DFT results

Q: What does PBE+U give for FeCo2As2O9 (I4cm, tetragonal)?
A: The V/N is 14.8 Å^3/atom.

Task: estimate the PBE+D3(BJ) result for WMoSe2Te2 (P21/m) (+1.6% biaxial strain in the (001) plane, other dimensions held).
Answer: mean nearest-neighbour distance 2.634 angstrom, min. Se–1NN distance 2.523 angstrom and distance from Se to its farthest first-shell neighbor 2.697 angstrom

Task: estimate the DFT (PBE) result for ZnAl2CSi (P3m1, trigonal) (under 3 GPa pressure).
Answer: V/N 16.0 Å^3/atom

Q: What does DFT (PBEsol) give for ScIn2GaN4 (Cm) (at 2.5 GPa) (remark: doubtful)?
A: The harmonic average of the effective mass of holes over crystal directions is 1.217 mₑ.

Q: What does LAK give for Pb2HfSnO6 (C2/m) (remark: doubtful: it includes the strain energy of another functional's geometry)?
A: The ΔHf is -2.37 eV/atom.

Q: What does PBE+U give for YRu2VO7 (C2/c, monoclinic)?
A: The ΔHf is -2.22 eV/atom.

Task: estimate the DFT (LDA) result for CrMnV2O8 (C2/m, monoclinic) (ε_biax = +1% in the (001) plane, all other strains zero) (remark: doubtful).
Answer: DOS within ~0.4 eV of EF 0.336 states/eV per atom

Q: What does DFT (PBEsol) give for Hg2AgF3 (P-3m1, trigonal)?
A: The DOS within ~0.2 eV of EF is 0.273 states/eV per atom.

Task: estimate the DFT (PBE) result for NiAs-type molybdenum mononitride (P63/mmc, hexagonal).
Answer: DOS within ~0.2 eV of EF 0.469 states/eV per atom and mean Fermi speed 7.046 10⁵ m/s

Task: estimate the PBEsol+D3 result for InAl5Sb6 (P31m).
Answer: V/N 30.0 Å^3/atom

Task: estimate the SevenNet-l3i5 (machine-learned potential) result for Cd2HfZrO6 (P4/mmm, tetragonal) (under 10 GPa pressure).
Answer: V/N 13.4 Å^3/atom

Q: What does PBE0@PBE give for Mo4Se5Te3 (P3m1, trigonal)?
A: The computed Eg (direct) is 1.982 eV.

Q: What does DFT (PBEsol) give for CdZnS2 (R3m) (remark: doubtful)?
A: The orientationally averaged electronic relative permittivity εr,∞ is 6.302 and the n∞ (orientational average) is 2.510.

Task: estimate the DFT (LDA) result for Sr2TiRuO6 (P4/mmm, tetragonal) (under 4.5 GPa pressure).
Answer: computed energy band gap 0.00 eV

Q: What does DFT (PBE) give for V2RuCoGe2 (Pmn21, orthorhombic)?
A: The V/N is 13.9 Å^3/atom.

Task: estimate the MACE-MPA-0 (machine-learned potential) result for stannite CZTSe (+4.5% equibiaxial strain in (001)).
Answer: E_strained − E_unstrained 16.54 meV per atom and ⟨σ∥⟩ (tension positive) 2.360 GPa

Task: estimate the DFT (r2SCAN) result for lithium hexafluorostannate (P-31m, trigonal) (+1% uniaxial strain parallel to [11-20]).
Answer: E_strained − E_unstrained 0.288 meV per atom and uniaxial tensile stress (negative in compression) 0.881 GPa

Task: estimate the MACE-MPA-0 (machine-learned potential) result for Hf3ZrN4 (Pm-3m, cubic).
Answer: V/N 11.8 Å^3/atom

Q: What does DFT (PBEsol) give for BaAgBi (P63/mmc)?
A: The bulk modulus is 40 GPa.

Task: estimate the DFT (r2SCAN) result for ScGaGeSiO7 (P1, triclinic).
Answer: static dielectric constant ε0 10.8

Q: What does DFT (r2SCAN) give for Al6Sb5As (Pm, monoclinic) (ε = +3% along [100], all other strain components zero)?
A: The computed energy band gap is 0.94 eV.

Task: estimate the DFT (PBE) result for LiNbO3-type magnesium metasilicate (-1.5% uniaxial strain parallel to [0001]).
Answer: V/N 8.5 Å^3/atom
Experimentally, unstrained MgSiO3 (Pbca) has a volume of 10.43 Å³/atom (diffraction).

Q: What does DFT (PBE) give for HfGe2SiO8 (C2, monoclinic)?
A: The electron effective mass m* is 0.63 mₑ.

Q: What does DFT (PBEsol) give for Cd3HgTe4 (Pm, monoclinic)?
A: The ΔHf is -0.32 eV/atom.

Q: What does revTPSS give for TaNbO5 (I4mm) (remark: doubtful: it includes the strain energy of another functional's geometry)?
A: The ΔHf is -2.41 eV/atom.

Task: estimate the DFT (LDA) result for a two-dimensional structure of TeMoO6 (in the WMoO6 lattice) (remark: doubtful).
Answer: DOS within ~0.2 eV of EF 0.173 states/eV per atom

Q: What does PBE+D3(BJ) give for SnPtS4 (C2/m, monoclinic) (+2% equibiaxial strain in (100))?
A: The computed energy band gap is 0.38 eV.

Task: estimate the DFT (r2SCAN) result for Lu2Ni3Si5 (Ibam, orthorhombic) (+2% uniaxial strain parallel to [010]).
Answer: DOS within ~0.4 eV of EF 0.257 states/eV per atom

Q: What does DFT (PBE) give for Fe7Co (Im-3m, cubic) (ε = -3% along [110], all other strain components zero)?
A: The magnetic moment is 2.24 μB per atom.

Task: estimate the DFT (LDA) result for RbLaF4 (R-3m, rhombohedral) (-0.8% equibiaxial strain in (0001)).
Answer: cell parameter a 4.119 angstrom, c-axis lattice parameter 21.46 angstrom, ρ 4.745 g/cm3, mean nearest-neighbour distance 2.394 angstrom, min. Rb–1NN distance 2.721 angstrom and distance from Rb to its farthest first-shell neighbor 3.029 angstrom

Q: What does DFT (PBE) give for a two-dimensional structure of CaCdCl4 (uniaxial ΔL/L0 = -1.5% along the in-plane direction orthogonal to a shortest lattice vector)?
A: The ionisation energy is 8.06 eV.

Q: What does hybrid DFT (HSE06) give for a sheet of CoBr2?
A: The E_vac − E_CBM is 3.81 eV.